DFT results

DFT-PBEsol run on CoNiCu [P3m1], -3% uniaxial strain along [1-100] finished: magnetic moment = 0.7 μB per atom
DFT-r2SCAN run on Hf2N2O [P-1, no. 2] finished: cell volume per atom = 12 Å³/atom
PET-OMat-S (machine-learned potential) run on W2SeTe3, sheet, +1.5% uniaxial strain in its plane, at right angles to a shortest lattice vector finished: lowest optical-branch frequency at the BZ center (negative for an imaginary mode) = 70.60 cm-1
DFT-PBE run on wurtzite MgO [P63mc], +5.4% shear strain between [1-100] and [0001] finished: effective mass of electrons = 0.34 mₑ
r2SCAN+rVV10 run on α-SnO, -1.5% biaxial strain in the (001) plane finished: cell volume per atom = 17 Å³/atom [experimental value: unstrained SnO (P4/nmm): volume = 17.46 Å³/atom (diffraction)]
r2SCAN0 run on AgScNb2O7 [I-4m2, no. 119], at 2.5 GPa finished: calculated minimum direct band gap = 2.868 eV
PET-OMat-S (machine-learned potential) run on L10 AuCu, -2% biaxial strain in the (001) plane finished: cell volume per atom = 15 Å³/atom [experimental value: unstrained AuCu (P4/mmm): volume = 14.39 Å³/atom (diffraction)]
DFT-PBEsol run on Pt2InP [Pmn2_1, no. 31] finished: cell volume per atom = 17 Å³/atom
DFT (LDA) run on CrTaTe4 [P2/m] finished: cell volume per atom = 25 Å³/atom
PET-MAD-S 1.6 (machine-learned potential) run on LiBe2Ge2 [P4/nmm, no. 129] finished: cell volume per atom = 14 Å³/atom
PBE0@PBE run on RbNaO8Cl2 [R3m] finished: calculated minimum direct band gap = 7.109 eV
DFT-PBE run on Mg3Cd2O5 [R-3m, no. 166], on the lattice of Mg3Zn2O5 finished: calculated minimum direct band gap = 2.529 eV
DFT-PBE run on Co4NbZrSi4 [C2/m, no. 12] finished: cell volume per atom = 13 Å³/atom
DFT-HSE06 run on HfTi2VS8 [Pmmm, no. 47] finished: magnetic moment = 0.1 μB per atom
DFT-r2SCAN run on Pb2HfTiO6 [I4mm] finished: cell volume per atom = 13 Å³/atom
DFT-PBEsol run on Pb2GeSi [C222, no. 21] finished: density = 8.848 g cm⁻³, average nearest-neighbor distance = 2.871 Å, a-axis lattice constant = 3.119 Å, b lattice parameter = 7.872 Å, c lattice constant = 7.873 Å, mean Pb-site bond distance (CN = 6) = 2.967 Å